Cd$_{3}$Mg$_{2}$Se$_{3}$Te$_{2}$ (#160)
functional: PBEsol
V/N: 29.8 Å^3/atom

Magnéli phase V$_{9}$O$_{17}$, biaxial ε$_{∥}$ = +0.75%, (001) plane
functional: PBEsol
V/N: 9.8 Å^3/atom
measured: unstrained V9O17 (P-1): volume = 9.96 Å³/atom (diffraction)

InTe$_{2}$ (#12)
functional: PBEsol
V/N: 30.1 Å^3/atom

Ni$_{5}$PdFe$_{2}$ (#55), biaxial ε$_{∥}$ = +1%, (001) plane
functional: MACE-MPA-0 (machine-learned potential)
V/N: 11.9 Å^3/atom

Al$_{7}$Ti$_{3}$ (#12), biaxial ε$_{∥}$ = -2.4%, (001) plane
functional: EAM (force field)
V/N: 16.2 Å^3/atom

AgAu (#221)
functional: r2SCAN
V/N: 17.6 Å^3/atom

Cd$_{2}$SrN$_{2}$ (#164)
functional: HSEsol
V/N: 16.0 Å^3/atom

ZnCuAgSiTe$_{4}$ (#82)
functional: r2SCAN
V/N: 28.1 Å^3/atom

Hf3Zr3CoSb2 (P-62m)
functional: LDA
V/N: 19.8 Å^3/atom

Al$_{2}$FeHf$_{4}$O (#164)
functional: r2SCAN
remark: doubtful
V/N: 16.7 Å^3/atom

Sc3O (R-3c)
functional: SevenNet-l3i5 (machine-learned potential)
V/N: 17.6 Å^3/atom

Au$_{4}$Zr (#87)
functional: r2SCAN
V/N: 18.0 Å^3/atom

ReNb (#65)
functional: PBEsol
V/N: 15.8 Å^3/atom

NiPt$_{4}$RuSi$_{4}$ (#38), -0.5% [100] uniaxial strain
functional: PBEsol
V/N: 14.1 Å^3/atom

Hf6ZrTiN2 (P4/mmm), P4/mmm order with 33% unlike pairs
functional: r2SCAN
V/N: 17.9 Å^3/atom

Sn$_{2}$Hg$_{2}$S$_{3}$Te (#8)
functional: PBEsol
V/N: 24.3 Å^3/atom

Ga$_{3}$RuMn$_{2}$ (#123)
functional: PBEsol
remark: doubtful: it relaxed to a cell whose proportions differ from the given one's by over 8%
V/N: 12.8 Å^3/atom

ZrHfSbP (#187)
functional: PBEsol
V/N: 20.3 Å^3/atom

Zr2Ag2Tl3Sn (Fmmm)
functional: HSE06
V/N: 21.6 Å^3/atom

Cu (Fm-3m), -1.5% uniaxial strain along [001]
functional: EAM (force field)
V/N: 11.8 Å^3/atom
measured: unstrained Cu (Fm-3m): volume = 11.79 Å³/atom (293 K, diffraction)

Mn$_{3}$Ge (#139)
functional: PET-OMat-S (machine-learned potential)
V/N: 12.2 Å^3/atom

TiZrHf$_{6}$O$_{2}$ (#123)
functional: r²SCAN+D3(BJ)
V/N: 17.6 Å^3/atom

InZnPTe (#160)
functional: HSE06
V/N: 27.2 Å^3/atom

CCl$_{3}$F$_{3}$Si (#12), under 3 GPa pressure
functional: BEEF-vdW
V/N: 18.6 Å^3/atom
measured: CCl3F3Si (C2/m) at ambient pressure: volume = 21.24 Å³/atom (diffraction)